Sn2Si3C5 in R3m by PBEsol → V/N 12.5 Å3/atom
rutile-type SiO2, -3% uniaxial strain along [100] by non-SCC DFTB (tight binding) → V/N 7.4 Å3/atom; vs experiment: unstrained SiO2 (P42/mnm): volume = 7.75 Å³/atom (diffraction)
MoSe2, sheet, -0.5% uniaxial strain along a shortest lattice vector by HSE03 → electron affinity (EA) 3.85 eV
NbAg in P6_3/mmc, on the lattice of NbCu by LDA (remark: doubtful) → density of states within about 0.2 eV of the Fermi energy 0.609 states/eV per atom